Measurements on PbSnO3 (Fd-3m) find a band gap of 2.8 eV (powder, UV-vis diffuse reflectance). According to GW (G₀W₀@PBE), cubic perovskite lead metastannate has a calculated direct band gap of 3.229 eV.

At the GW (G₀W₀@PBE) level, cubic cesium tin tribromide (Pm-3m) ((111) plane strained biaxially by -1.2%) shows a calculated direct band gap of 0.758 eV.